Zn2NiTa2O8 in C2/c by r2SCAN+U → V/N 11.1 A^3/atom
orthorhombic SmInS₃ in Pmc2₁, no. 26 by DFT (r2SCAN) → V/N 23.3 A^3/atom
tetragonal K₆Co₂O₅ in P4₂/mnm, no. 136 by r2SCAN+U → V/N 19.6 A^3/atom; vs experiment: volume = 19.91 Å³/atom (293 K, diffraction)
LaNb2Ge2 in I4/mmm by DFT (PBEsol) → V/N 20.2 A^3/atom
triclinic Sm₃AuO₆ in P1̄, no. 2 by hybrid DFT (HSE06) → V/N 14.4 A^3/atom; vs experiment: volume = 14.46 Å³/atom (diffraction)
orthorhombic BaZnCl₄ in Pnna, no. 52 by HSE06+D3 → V/N 27.6 A^3/atom; vs experiment: BaZnCl4 (Pbcn): volume = 28.37 Å³/atom (diffraction)
Ca3Ge2P4 in P21/c by r2SCAN+rVV10 → V/N 22.4 A^3/atom; vs experiment: volume = 22.60 Å³/atom (diffraction)
trigonal Y₂AsBr₂ in P3̄m1, no. 164 by DFT (r2SCAN) → V/N 29.1 A^3/atom
monoclinic ZnH₂Se₂O₈ in P2₁/c, no. 14 by r2SCAN+rVV10 → V/N 11.8 A^3/atom; vs experiment: volume = 12.20 Å³/atom (diffraction)
OsGa3 in P42/mnm by DFT (r2SCAN) → V/N 17.8 A^3/atom
tetragonal MgGa₂SiAs₄ in I4̄2m, no. 121 by hybrid DFT (HSE06) → V/N 23.2 A^3/atom
L12 MnPt₃ in Pm3̄m, no. 221 by DFT (r2SCAN) → V/N 14.9 A^3/atom; vs experiment: volume = 14.80 Å³/atom (diffraction)
Li2Ti3O7 in P21/m by hybrid DFT (HSE06) → V/N 10.8 A^3/atom
tetragonal WNi₉Ga₂ in P4/mmm, no. 123 by DFT (r2SCAN) → V/N 11.2 A^3/atom
tetragonal Ti₂Nb₃Mo₄ in I4/mmm, no. 139 by DFT (r2SCAN) → V/N 16.4 A^3/atom
tetragonal Sc₃AgO in I4/mcm, no. 140 by r2SCAN+rVV10 → V/N 16.7 A^3/atom
orthorhombic AlAsO₃ in Pnma, no. 62 by hybrid DFT (HSE06) → V/N 9.8 A^3/atom
monoclinic Y₂O₂Te in C2/c, no. 15 by hybrid DFT (HSE06) → V/N 19.3 A^3/atom
RbSc(SeO3)2 in R-3 by DFT (r2SCAN) → V/N 16.4 A^3/atom; vs experiment: RbSc(SeO3)2 (P63mc): volume = 16.57 Å³/atom (298 K, diffraction)
Cu2Nb4O11 in Cc by DFT (r2SCAN) → V/N 12.4 A^3/atom
trigonal Nd₂O₂(CN₂) in P3̄m1, no. 164 by DFT (r2SCAN) → V/N 15.7 A^3/atom
tetragonal Ta₂W in I4/mmm, no. 139 by r2SCAN+rVV10 → V/N 17.1 A^3/atom
Ti4GaC3 in P63/mmc by DFT (r2SCAN) → V/N 11.9 A^3/atom
Sc2Ge2O7 in Fd-3m by r2SCAN0 → V/N 9.9 A^3/atom